Simulation summary

Task: estimate the LDA result for zinc silicon nitride in R3m, #160 (at 20 GPa).
Answer: computed smallest direct gap 1.344 eV

Task: estimate the HISS result for In2Ga3BP6 in Pmm2.
Answer: computed smallest direct gap 1.433 eV

Task: estimate the r2SCAN result for ordered Cd0.8Hg0.2Se in R3m, #160 (at 4 GPa).
Answer: computed smallest direct gap 0.610 eV

Task: estimate the TASK result for SrAg2SeTe in P3m1, #156.
Answer: computed smallest direct gap 1.509 eV

Task: estimate the SCAN+rVV10 result for Ca2CdO3 in Immm, #71.
Answer: computed smallest direct gap 3.111 eV

Q: What does M05-2X give for Zr4Fe2Pt2Bi3Sb in C2, #5?
A: The computed smallest direct gap is 3.629 eV.

Q: What does QSGW give for Li2TiF6 in P-31m?
A: The computed smallest direct gap is 10.68 eV.

Q: What does DD-PBE0 give for Ti3SO5 in P31m?
A: The computed smallest direct gap is 3.681 eV.

Q: What does TASK give for ordered In0.8Al0.2N in I-4m2, #119?
A: The computed smallest direct gap is 0.895 eV.

Task: estimate the GW (G0W0 from HSE06) result for aluminium nitride in F-43m, #216 (+4.5% uniaxial strain along [001], other dimensions held).
Answer: computed smallest direct gap 5.956 eV
Measurements on AlN (F-43m) find a smallest direct gap of 5.93 eV (film, spectroscopic ellipsometry).

Task: estimate the HSE06+D3 result for CH4 in I-43m (remark: doubtful: two programs disagree under rev-vdW-DF2).
Answer: computed smallest direct gap 9.452 eV

Q: What does r2SCAN give for silicon dioxide in P6322, #182?
A: The computed smallest direct gap is 6.242 eV.
When SiO2 (P42/mnm) is measured, the optical gap is 8.75 eV (single crystal, 290 K, optical absorption threshold).

Q: What does r2SCANh give for YGa4AlP6 in P3m1, #156?
A: The computed smallest direct gap is 2.115 eV.

Task: estimate the HISS+SOC result for BaSrPb4Te6 in C2/m (remark: doubtful: the step to a band edge, which was taken from another method's bands, may not hold here).
Answer: computed smallest direct gap 1.186 eV

Task: estimate the HISS result for Rb2TeBr4I2 in I4/m, #87.
Answer: computed smallest direct gap 2.963 eV, hole effective mass (harmonic mean over directions) 1.012 m_0, Hill shear modulus 3.89 GPa, E_VRH 10.01 GPa, c11 12.92 GPa and c12 3.51 GPa

Task: estimate the HSE06 result for Li2AlO2F in P-3m1.
Answer: computed smallest direct gap 8.785 eV

Task: estimate the TM result for LiInC in F-43m (remark: doubtful: the gap is so narrow that the bands may be crossed or inverted).
Answer: computed smallest direct gap 0.141 eV

Task: estimate the r2SCANh result for RbCuS in I4/mmm, #139 (started as I4/mmm).
Answer: computed smallest direct gap 2.764 eV

Task: estimate the HSE06 result for CuCd2GaTe4 in I-4, #82.
Answer: computed smallest direct gap 1.256 eV

Q: What does DSH give for K2AcScSe4 in P2/m (on the lattice of K2AcYSe4)?
A: The computed smallest direct gap is 3.565 eV.

Task: estimate the TPSSh result for Na2LiTaS4 in P-42m, #111 (+1% uniaxial strain along [100]).
Answer: computed smallest direct gap 4.154 eV

Task: estimate the HSE06 result for KHTe in P21/m, #11.
Answer: computed smallest direct gap 3.382 eV and hole effective mass (harmonic mean over directions) 0.776 m_0

Task: estimate the HSE06 result for Ga2AlN3 in C2221, #20.
Answer: computed smallest direct gap 3.842 eV
In the lab, Ga2AlN3 (alloy, P63mc) shows a band gap of 4.09 eV (film, photoluminescence peak).

Task: estimate the SCAN0 result for LiLaS2 in P-3m1, #164.
Answer: computed smallest direct gap 4.220 eV